According to PBE, orthorhombic YAlGe (Cmcm) has a volume of 20.5 Å³/atom. Experiment gives it a volume of 20.31 Å³/atom (diffraction).
At the PBE level, tetragonal ordered Ga0.5Al0.5Sb (P-4m2) shows a volume of 30.1 Å³/atom.
According to PET-OMat-S (machine-learned potential), CuAgPdSn (Pm) (1 + 1 superlattice) has a volume of 16.7 Å³/atom.
At the PET-OMat-S (machine-learned potential) level, tetragonal Ru2ZnGe (P4/mmm) shows a volume of 13.9 Å³/atom.
According to PBEsol, monoclinic ordered Cd0.75Zn0.25Te0.5Se0.5 (Pm) has a volume of 29.3 Å³/atom.
According to r2SCAN+D3(BJ), tetragonal silver indium selenide has a volume of 27.6 Å³/atom. Experiment gives it a volume of 27.27 Å³/atom (diffraction).
At the r²SCAN level, orthorhombic ordered CdSnS0.5SeTe0.5 (Pmm2) (4/4 superlattice) shows a volume of 25.7 Å³/atom.
According to r²SCAN, tetragonal Ba2TaSnO6 (P4/mmm) has a volume of 14.5 Å³/atom.
According to PBEsol, HfTiO4 (I-4m2) (1 + 1 superlattice) has a volume of 12.6 Å³/atom.
At the r²SCAN level, monoclinic Zr4CN3 (C2/m) shows a volume of 12.3 Å³/atom.
According to PBE, tetragonal Fe4CoCuNi2 (P4/mmm) (2/2 superlattice) has a volume of 11.5 Å³/atom.
According to r²SCAN, tetragonal SnPbSeTe (P4/mmm) has a volume of 31.3 Å³/atom.
At the revPBE level, RuPtNi2Ge4 (Pm) shows a volume of 15.5 Å³/atom.
According to PBE, HfZrN2 (P-6m2) has a volume of 11.9 Å³/atom.
According to PBE+D3(BJ), trigonal ordered HfSTe0.5Se0.5 (P3m1) (4/4 superlattice) has a volume of 23.9 Å³/atom.
At the MACE-MPA-0 (machine-learned potential) level, orthorhombic Fe2MnCoPd2Ni2 (Pmmm) (2/2 superlattice) shows a volume of 12.8 Å³/atom.
According to PET-OMat-S (machine-learned potential), orthorhombic SrGaSi (Pmna) (2/2 superlattice) has a volume of 24.1 Å³/atom.
According to PBE, tetragonal Ti2PdPtGeSi (P-4m2) (2/2 superlattice) has a volume of 17.4 Å³/atom.
According to PET-OMAD-S (machine-learned potential), tetragonal Ba2Sb (I4/mmm) has a volume of 41.2 Å³/atom.
According to MACE-MPA-0 (machine-learned potential), cubic barium stannate (Pm-3m) has a volume of 14.6 Å³/atom. In experiments on it, the volume is 13.87 Å³/atom (diffraction).
At the PBEsol level, cubic scandium aluminate (Pm-3m) shows a volume of 9.4 Å³/atom. In the lab, ScAlO3 (Pnma) shows a volume of 9.30 Å³/atom (293 K, diffraction).
According to PET-OMAD-S (machine-learned potential), monoclinic ordered Ga0.5Al0.25In0.25As0.5Sb0.5 (Pm) (1/1 superlattice) has a volume of 27.0 Å³/atom.
According to PBE, ZrScRu6C2 (P4/mmm) (1 + 1 superlattice) has a volume of 13.6 Å³/atom.
At the MACE-MPA-0 (machine-learned potential) level, tetragonal AgAu (P4/mmm) (3/3 superlattice) shows a volume of 18.0 Å³/atom.
At the EAM (force field) level, monoclinic CoNiCu2 (P2/c) (2/2 superlattice) shows a volume of 11.5 Å³/atom.
According to SevenNet-0 (machine-learned potential), trigonal InAlNSb (P3m1) has a volume of 22.0 Å³/atom.
At the r2SCAN+rVV10 level, TaWSe2S2 (P-6m2) (2 + 2 superlattice) shows a volume of 20.1 Å³/atom.
According to PBE, Bi2ScFeO6 (R3) (1 + 1 superlattice) has a volume of 13.6 Å³/atom.
According to PET-OMAD-S (machine-learned potential), zinc-blende aluminum nitride has a volume of 10.5 Å³/atom. When AlN (P63mc) is measured, the volume is 10.43 Å³/atom (diffraction).
At the Stillinger-Weber (force field) level, orthorhombic ordered Zn0.5Cd0.5Se0.5Te0.5 (Pmm2) (1/1 superlattice) shows a volume of 28.0 Å³/atom.
At the SevenNet-l3i5 (machine-learned potential) level, ScGaO3 (R3c) shows a volume of 11.0 Å³/atom.
According to PBEsol, tetragonal ScGaAlN3 (I4mm) has a volume of 9.8 Å³/atom.